HSE06@PBE gives Sn$_2$PtS$_3$Se$_3$ (#8) a computed direct band gap of 1.808 eV.

LDA predicts that substitutional P on the C site in 211 MAX phase Ti$_2$AlC (site fraction 1/8) has a density of states within about 0.4 eV of the Fermi energy of 0.433 states/eV per atom.

PBEsol gives a (11-20)-oriented TiSiC$_2$ surface (#160) (9.5 Å thick film) an E$_{vac}$ − E$_{CBM}$ of 3.53 eV.

HSE06@PBE gives a (11-20)-oriented wurtzite gallium(III) phosphide surface (9.7 Å thick film) a computed energy gap of 2.27 eV. In the lab, GaP (P63mc) shows a band gap of 2.19 eV (nanostructure, film, 10 K, photoluminescence excitation).

PBE0 predicts that perovskite potassium magnesium trifluoride has a computed widest gap in the density of states around E$_F$ of 10.42 eV and a computed energy of the lowest unoccupied state relative to the highest occupied state of 10.42 eV.

PBEsol gives GaAl5As5P (Pm) a conduction-band effective mass of 0.31 mₑ.

PET-OMAD-S+D3(BJ) (machine-learned potential) predicts that ordered InP$_{0.8}$Sb$_{0.2}$ (#160) has a cell volume per atom of 26.2 Å^3/atom.

PBE predicts that a (110)-oriented ZrPtSi surface (#216) (10.7 Å thick film) has an E$_{vac}$ − E$_{CBM}$ of 3.71 eV.

PBE predicts that a (11-20)-oriented B$_2$NP surface (#156) (7.2 Å thick film) (remark: doubtful: it includes the strain energy of another functional's geometry) has a surface energy of -0.10 J m⁻².

PBE+D3 predicts that ordered Al$_{0.5}$In$_{1.5}$SbBi (#42) has a density of states within about 0.4 eV of the Fermi energy of 0.327 states/eV per atom.

LDA predicts that LaFeSi (#129) has a density of states within about 0.2 eV of the Fermi energy of 0.896 states/eV per atom.

PBEsol gives substitutional Sn on the Ga site in In$_2$GaSb$_3$ (#156) (site fraction 1/4) a density of states within about 0.4 eV of the Fermi energy of 0.132 states/eV per atom.

SevenNet-l3i5 (machine-learned potential) gives Li$_2$NbBiO$_6$ (#148) a cell volume per atom of 11.7 Å^3/atom.

LDA predicts that a neutral Sc vacancy in Sc2Sn2O7 (Fd-3m) (44-atom cell) has a total spin moment per cell of 2.955 μ_B and a largest local spin magnetic moment μ$_{spin}$ of 0.242 μ_B.

PET-MAD-S 1.6 (machine-learned potential) gives Pt$_3$Au$_2$Cu (#12) a wavenumber of the lowest-lying optical phonon at the Brillouin zone centre (negative if imaginary) of 56.08 1/cm.

PBE+U predicts that Cu$_3$AgSO (#160) (remark: doubtful: it relaxed to a cell whose proportions differ from the given one's by over 8%) has a cell volume per atom of 17.4 Å^3/atom.